## CoFe2O4 in Fd-3m
PW91 results
net magnetization: 0.71 μB per atom
experimental value: saturation moment per atom 0.529 μB (inverse spinel, extrapolated to 0 K)

## AlGa2As3(11-20) surface in P3m1, slab thickness = 8.0 Å
DFT-LDA results
electron affinity (EA): 4.10 eV

## costibite CoSbS
DFT (PBEsol) results
lattice constant a: 3.580 Å
length of lattice vector b: 4.788 Å
lattice parameter c: 5.754 Å
ρ: 7.165 g/cm^3
average nearest-neighbour interatomic distance: 2.313 Å
minimum distance between any two atoms: 2.241 Å
experimental value: a = 3.608, b = 4.873, c = 5.852 Å (diffraction, on the paper's own axes), density 6.89 g/cm³ (costibite, calculated from cell, X-ray)

## Co, (0001) film, about 10 Å thick
DFT (PBE) results
near-Fermi-level density of states (DOS, window half-width ≈ 0.2 eV): 0.952 states/eV per atom
electron spin polarization in an energy window around EF: -67.91 %
largest atomic spin magnetic moment: 1.669 Bohr magnetons